crystal  symmetry  functional  remark  Pugh's ductility index (B/G)  longitudinal sound velocity [km s⁻¹]  transverse elastic wave velocity vt [km s⁻¹]  average speed of sound [km s⁻¹]  Debye temperature TD [K]  glass limit of κ_lat [W/mK]  measured
2H delafossite CuCrO2  -  r²SCAN+U  -  2.85  6.73  3.29  3.70  496  1.5  -
cubic MnSc2O4  #227  r²SCAN+U  -  2.30  7.87  4.13  4.62  595  1.7  -
orthorhombic Sr3Au4Si4  #71  r²SCAN  metallic, and in good metals electrons carry most of the heat  2.20  4.01  2.13  2.38  252  0.58  -
cubic SrSc2O4  #227  r²SCAN  -  3.45  6.88  3.15  3.55  436  1.3  -
CaPo  Fm-3m  r²SCAN+rVV10  -  1.54  3.38  1.99  2.21  202  0.39  -
Pd3AgSe  Pa-3  r²SCAN  metallic, and in good metals electrons carry most of the heat  5.46  3.90  1.50  1.70  199  0.59  -
monoclinic Zr6As2S  #12  r²SCAN  metallic, and in good metals electrons carry most of the heat  2.24  5.52  2.92  3.26  358  0.86  -
orthorhombic Zr3IrCu2  #65  r²SCAN  metallic, and in good metals electrons carry most of the heat  3.58  4.56  2.06  2.32  266  0.72  -
Ca3Ag2Ga  P4/mmm  r²SCAN  metallic, and in good metals electrons carry most of the heat  1.97  3.90  2.15  2.39  244  0.54  -
orthorhombic NaTa3O8  #72  r²SCAN  -  2.46  6.18  3.18  3.56  476  1.4  -
C26H24N2NiO2S4  P-1  r²SCAN+rVV10  -  2.40  3.45  1.78  2.00  275  0.83  -
orthorhombic Pr2Ga  #62  r²SCAN  metallic, and in good metals electrons carry most of the heat  2.63  3.25  1.63  1.83  177  0.38  -
monoclinic K4W2O6S2·3H2O  #15  r²SCAN  -  2.62  3.30  1.66  1.86  218  0.57  -
rhombohedral Hf(SeO3)2  #146  r²SCAN+rVV10  -  1.41  3.30  2.00  2.21  265  0.66  -
orthorhombic BaGa4Te7  #31  r²SCAN+rVV10  -  1.95  2.70  1.49  1.66  154  0.31  -
tetragonal Pd8Au  #139  r²SCAN  metallic, and in good metals electrons carry most of the heat  3.86  4.37  1.92  2.17  260  0.74  -
tetragonal Ti3Ni4Bi4  #121  r²SCAN  -  1.99  4.42  2.42  2.70  298  0.71  -
cubic YAgZnIn  #216  r²SCAN  metallic, and in good metals electrons carry most of the heat  2.55  3.98  2.02  2.26  247  0.60  -
Ba5Sr5In2  C2/m  r²SCAN  metallic, and in good metals electrons carry most of the heat  2.01  2.42  1.33  1.48  119  0.21  -
tetragonal LaBiSb2  #123  r²SCAN+rVV10  metallic, and in good metals electrons carry most of the heat  4.37  3.08  1.29  1.46  141  0.33  -
m-HfO2  -  r²SCAN  -  2.00  5.84  3.20  3.56  470  1.3  Debye temperature = 484 K (polycrystal, from elastic constants, from sonic-resonance elastic moduli)
huntite-type YbAl3(BO3)4  -  r²SCAN  -  2.49  8.32  4.26  4.77  685  2.2  -
Sr3N2  Ia-3  r²SCAN  -  2.31  4.54  2.38  2.66  278  0.64  -
monoclinic Ta2PtSe4S2  #12  r²SCAN+rVV10  metallic, and in good metals electrons carry most of the heat  1.92  3.08  1.70  1.90  204  0.47  -
monoclinic YbO(OH)  -  r²SCAN  -  1.89  5.05  2.82  3.14  427  1.2  -
monoclinic NbRh  #10  r²SCAN  metallic, and in good metals electrons carry most of the heat  4.70  5.34  2.18  2.46  293  0.86  -
monoclinic Rb2K3IrO6  #12  r²SCAN  -  2.01  3.69  2.02  2.25  256  0.63  -
orthorhombic DyCoGe  #62  r²SCAN  metallic, and in good metals electrons carry most of the heat  1.44  4.45  2.67  2.95  338  0.80  -
MgZrMn2Ge2  P4mm  r²SCAN  metallic, and in good metals electrons carry most of the heat  1.46  5.46  3.26  3.61  416  1.0  -
tetragonal Ta2VAu2  #139  r²SCAN  metallic, and in good metals electrons carry most of the heat  3.75  4.17  1.85  2.08  243  0.67  -
monoclinic Sr3TeO6  #14  r²SCAN  -  2.09  5.83  3.15  3.52  426  1.1  -
SbB3O6  C2  r²SCAN  -  1.47  5.47  3.27  3.62  483  1.3  -